First-principles data

1. SnGe5S2Te4 in Cm, No. 8: rev-vdW-DF2 theoretical lowest direct bandgap 0.499 eV
2. AgAl3As2Te2 in P-4m2, No. 115: HSE theoretical lowest direct bandgap 1.695 eV
3. Sc2Hf2O7 in C2/m, No. 12, with the lattice vectors of In2Hf2O7: DD-r²SCANH theoretical lowest direct bandgap 7.279 eV
4. Ga2Se2Te in I4_1md, No. 109, biaxially strained by -4.5% in the (110) plane: HSE theoretical lowest direct bandgap 2.379 eV, E_strained − E_unstrained 17.47 meV atom⁻¹, mean biaxial stress (tension positive) -2.264 GPa
5. In2Ga3As4Sb in R3m, No. 160, with the lattice vectors of In2Ga3P4Sb: HSE theoretical lowest direct bandgap 0.437 eV
6. Sr2SnS3Se in Ama2, No. 40: PBEsol0+SOC theoretical lowest direct bandgap 3.976 eV
7. cubic BAs in F-43m, +3% uniaxial strain along [001], other dimensions held: DFT-LDA theoretical lowest direct bandgap 3.108 eV [lab value: unstrained BAs (F-43m): smallest direct gap = 4.12 eV (298 K, ellipsometry)]
8. Lu2Zr2O7 in C2/m: DD-RSH-CAM theoretical lowest direct bandgap 7.524 eV
9. In3Ga3Sb2P4 in Cm, -1.6% biaxial strain in the (001) plane: HSE theoretical lowest direct bandgap 0.750 eV
10. c-BN, +2% strain along the [001] axis, no transverse cell relaxation: GGA-PBEsol theoretical lowest direct bandgap 8.578 eV [lab value: BN (hexagonal (layered), P63/mmc): smallest direct gap = 6.42 eV (film, 300 K, photocurrent excitation spectroscopy)]
11. InPO4 in Cmmm, No. 65, applied [010]–[100] shear of +3.6%: M06 theoretical lowest direct bandgap 3.641 eV
12. VCoSi in F-43m, +0.8% biaxial strain in the (001) plane: TASK theoretical lowest direct bandgap 1.489 eV